| crystal | symmetry | case | method | average volume per atom [Å³/atom] | experimental value |
|---|---|---|---|---|---|
| Cu6SeS5 | Cm | - | MACE-MPA-0 (machine-learned potential) | 17.6 | - |
| Ni6BSn2 | P-62m | - | PBE | 12.7 | - |
| SiBr4 | P21/c | at 1.5 GPa | rev-vdW-DF2 | 29.0 | SiBr4 (P21/c) at ambient pressure: volume = 33.91 Å³/atom (147 K, diffraction) |
| ordered Hf1.5Ti1.5C2 | P3m1 | at a pressure of 8 GPa | PBEsol | 12.9 | - |
| 21R-SiC | - | -2% [1-100] uniaxial strain | PBEsol | 10.2 | unstrained SiC (P3m1): volume = 10.35 Å³/atom (diffraction) |
| cubic perovskite AlBiO3 | Pm-3m | at a pressure of 10 GPa | PBEsol+D3 | 10.1 | - |
| Rh | - | at a pressure of 5 GPa | r2SCAN | 13.7 | Rh (Fm-3m) at ambient pressure: volume = 13.75 Å³/atom (diffraction) |
| FePdNi2 | R3m | -1% [0001] uniaxial strain | MACE-MPA-0 (machine-learned potential) | 12.5 | - |
| Ba2ZrSnO6 | P4/mmm | +1.5% (100) biaxial strain | rigid-ion Morse (force field) | 14.7 | - |
| La2Co2AlAs | P4mm | +0.5% (001) biaxial strain | PBE | 21.2 | - |
| AlCu | Fd-3m | - | PET-MAD-S 1.6 (machine-learned potential) | 13.3 | AlCu (C2/m): volume = 14.03 Å³/atom (diffraction) |
| Sc2MnAlO6 | P4/mmm | - | PET-OMat-S (machine-learned potential) | 10.3 | - |
| orthorhombic NiGe | Pnma | -0.5% [001] uniaxial strain | PET-MAD-S 1.6 (machine-learned potential) | 13.3 | unstrained NiGe (Pnma): volume = 13.40 Å³/atom (diffraction) |
| TiSiC2 | Cm | at a pressure of 4 GPa | PET-OMAD-S (machine-learned potential) | 11.4 | - |
| NaLiTaNbO6 | R3 | -1% (10-10) biaxial strain | PBE | 11.5 | - |
| Mg4Sb2Se | P4/mmm | - | LDA | 25.6 | - |
| GaBO2Te | Cc | - | PBEsol | 14.9 | - |
| ZrTlAlAs2 | P-4m2 | - | PET-OMat-S (machine-learned potential) | 27.9 | - |
| GeBi2S2Te2 | I-4m2 | at a pressure of 8 GPa | PBE | 25.1 | - |
| PtPdSi | Pm | +1.5% biaxial strain in the (001) plane | PBEsol | 14.2 | - |
| NbSi4C5 | I-4m2 | - | PET-OMat-S (machine-learned potential) | 11.3 | - |
| MnFePd3Ni3 | P4mm | - | PBE | 13.1 | - |
| CuAu-ordered Al0.5Ga0.5As | - | -0.5% [100] uniaxial strain | PET-OMAD-S+D3(BJ) (machine-learned potential) | 22.1 | - |
| Zn4SiGe3N8 | P1 | +1.2% [010] uniaxial strain | r²SCAN+D3(BJ) | 11.6 | - |
| Sc2Al3BN6 | P3m1 | - | PBE | 11.2 | - |
| VSi | Pnma | - | PBEsol | 12.9 | - |
| beta-SnSe | - | -2% (010) biaxial strain | rev-vdW-DF2 | 26.0 | unstrained SnSe (Fm-3m): volume = 27.27 Å³/atom (diffraction) |
| KAuBrI | R3m | at a pressure of 1.5 GPa | MACE-MPA-0 (machine-learned potential) | 33.0 | - |
| InGaNAs | P3m1 | - | r2SCAN | 19.1 | - |
| TiAlAs | Fdd2 | +1.2% (001) biaxial strain | PBE | 16.3 | - |
| ordered Sn0.5Si0.5O2 | Cmmm | -0.5% (001) biaxial strain | PW91 | 10.1 | - |
| CSi9 | I-4 | - | SevenNet-l3i5 (machine-learned potential) | 18.3 | - |